DFT results

We ran HSE06 on Ca3CdO4 (Pmmn) and found that its computed least direct gap is 3.73 eV.

We ran HSE06 on Mg₄CdTe₅ (P3m1) and found that its computed least direct gap is 2.49 eV.

We ran HSE06 on CdSeO₃ (cadmium selenite) (Pnma) and found that its computed least direct gap is 4.91 eV.

When Bi₄O₇ (P1̄) is calculated with r²SCANh, the computed least direct gap is 2.40 eV, the computed band gap with spin-orbit coupling is 2.24 eV, the density is 9.22 g/cm³ and the energy above competing phases is -10 meV/atom. As measured, it has a band gap of 1.82 eV (powder, UV-vis diffuse reflectance) and a band gap of 1.89 eV (optical gap quoted from earlier work).

When VMoO5 (P4/n) is calculated with r²SCAN+U+rVV10, the computed least direct gap is 1.81 eV. Experiment gives it an optical gap of 0.9 eV (direct allowed extrapolation, lower of two edges, photoacoustic spectroscopy).

When CaV2O4 (Pnma) is calculated with r2SCAN, the computed least direct gap is 0.65 eV. As measured, CaV2O4 (Pnma) has an optical gap of 0.07 eV (calcium ferrite type, polycrystal, optical conductivity).

We ran HSE06 on CsZnScTe₃ (Cmcm) and found that its computed least direct gap is 1.73 eV.

When Cu₂ZnIn₂Se₅ (Cm) is calculated with HSE06, the computed least direct gap is 0.74 eV, the density is 5.53 g/cm³ and the energy above competing phases is 11 meV/atom.

We ran r²SCANh on Tl₂CeCu₂S₄ (C2/m) and found that its computed least direct gap is 1.31 eV, its density is 6.48 g/cm³ and its energy above competing phases is -7 meV/atom.

When CaYO₂(O₂) (Cm) is calculated with HSE06, the computed least direct gap is 2.30 eV.

When Ra₂Mn₂Sb₂O (P6₃/mmc) is calculated with HSE06, the computed least direct gap is 1.65 eV.

When BaSe₃ (barium triselenide) (Aea2) is calculated with HSE06, the computed least direct gap is 1.33 eV. As measured, BaSe3 (P-421m) has a smallest direct gap of 1.7 eV (powder, optical absorption edge).

We ran HSE06 on double perovskite Ba₂InSbO₆ and found that its computed least direct gap is 2.74 eV.

We ran r²SCANh on AgGaSnS₄ (I4̄) and found that its computed least direct gap is 2.64 eV, its computed band gap with spin-orbit coupling is 2.56 eV, its density is 4.16 g/cm³ and its energy above competing phases is 23 meV/atom.

We ran HSE06 on Ag₃PTe₂S₂ (Pmn2₁) and found that its computed least direct gap is 0.73 eV.

We ran HSE06 on MgGeN₂ (magnesium germanium nitride) (I4̄2d) and found that its computed least direct gap is 3.96 eV and its computed band gap with spin-orbit coupling is 3.96 eV. Experimentally, MgGeN2 (Pna21) has a band gap of 4.28 eV (film, optical transmittance).